formula  space group  case  theory  remark  result  lab value
Y₂InCu  #123  -  rVV10  -  V/N 24.5 Å^3/atom  -
KRbNO₈Br  #22  -  DFT-PBE  -  V/N 17.4 Å^3/atom  -
Pb₂MoWO₈  #82  -  DFT-PBEsol  -  formation enthalpy -1.92 eV/atom  -
t-tellurium(101̄1) surface  -  9.6 Å thick  DFT-PBEsol  -  WF 4.38 eV  Te (A8, P3121): work function = 4.76 eV (photoelectric)
Sc₄AlN₅  #12  neutral Sc vacancy (site 1 of 2), vs. pure elements, 30 atoms/cell  MACE-MPA-0 (machine-learned potential)  -  E_form 7.67 eV  -
orthorhombic SrCuO₂(001) surface  -  4.0 Å thick  DFT-PBE  -  average nearest-neighbor distance 1.995 angstrom; extent of the slab's atomic coordinates along the surface normal 2.376 angstrom; shortest nearest-neighbor distance 1.831 angstrom  -
WReCo₂P₂(100) surface  #31  5.7 Å thick  DFT-PBE  doubtful: the average over energy may be far from the value at the Fermi level itself, and can even change the other way  D(E) averaged from about 0.2 eV below to about 0.2 eV above E_F 0.919 states/eV per atom  -
Cs₂PtC₂  #164  -  DFT-r2SCAN  -  a 5.704 angstrom; unit cell dimension c 5.213 angstrom  a = 5.63, c = 5.229 Å (diffraction)
L11 PtPd  -  Cu substitutional on Pt, 1/16 substitution  DFT-r2SCAN  doubtful  D(E) averaged from about 0.4 eV below to about 0.4 eV above E_F 1.479 states/eV per atom  -
Al₃Se₂S  -  free-standing 2D crystal  PBE0@PBE  -  calculated electronic band gap 3.43 eV  -
CaPd₂Si₂  #139  -  PET-OMAD-S (machine-learned potential)  -  V/N 17.0 Å^3/atom  -
BaNi₂AsP(100) surface  #107  4.0 Å thick  DFT-PBEsol  -  average nearest-neighbor distance 2.354 angstrom; extent of the slab's atomic coordinates along the surface normal 3.657 angstrom; shortest nearest-neighbor distance 2.144 angstrom  -
SrCaPb6  P4/mmm  -  DFT-PBE  -  calculated electronic band gap 0.00 eV  -
ZrGeSb(100) surface  #129  3.8 Å thick  DFT-PBE  -  WF 4.00 eV  -
W₂Mo  #139  -  DFT-PBEsol  -  a 3.143 angstrom; unit cell dimension c 9.440 angstrom  -
In3GaO6  R3  -  DFT-PBE  -  a 5.455 angstrom; unit cell dimension c 14.45 angstrom  -